Compound; Space group; System; Theory; Remark; Result; measured
orthorhombic Zn2PtAg; Pmmm; -; GGA-PBEsol; -; "density 12.34 g/cm³; mean distance to the nearest neighbour 2.679 Å; lattice constant a 2.812 Å; lattice constant b 3.601 Å; lattice constant c 5.764 Å; mean distance from the Zn site to its 14 nearest neighbours 2.872 Å"; -
tetradymite-type Sb2SeTe2; -; under an applied pressure of 3 GPa; rVV10; without LO-TO splitting; highest zone-center phonon 176 cm-1; Sb2SeTe2 (rhombohedral tetradymite-type, R-3m) at ambient pressure: highest zone-centre phonon 168 cm⁻¹ (300 K, polarised micro-Raman)
tetragonal TiGa2Al; I-4m2; -; GGA-PBEsol; -; "lowest optical phonon at the zone centre (negative if imaginary) 124.8 cm⁻¹; resistivity from phonons at 300 K (in the basal plane) 10.48 μΩ cm; resistivity from phonons at 300 K (along c) 12.17 μΩ cm; electron-phonon coupling constant λ 0.194; electrons' mean free path at 300 K 13.60 nm"; -
orthorhombic In3GaPAs3; Amm2; -; HSE06; -; formation energy -0.3 eV/atom; -
Y2CuAgSe4; Cm; -; GGA-PBEsol; doubtful; "mean electronic relative permittivity 9.408; long-wavelength refractive index (mean over directions) 3.067"; -
orthorhombic ZnGa2GeN4; Pmm2; -; optPBE-vdW; -; calculated band gap 0.3 eV; ZnGa2GeN4 (alloy, P63mc): band gap 3.02 eV
BeMn3Te4; Cm; -; r²SCAN; -; magnetic moment 0.0 μB/atom; -
tetragonal RuPb2; I4/mcm; under an applied pressure of 1.5 GPa; r²SCAN; -; "lattice constant a 6.612 Å; lattice constant c 5.900 Å; density 13.27 g/cm³; mean distance to the nearest neighbour 2.874 Å; shortest distance from Ru to its first shell of neighbours 2.874 Å; longest distance from Ru to its first shell of neighbours 2.950 Å"; -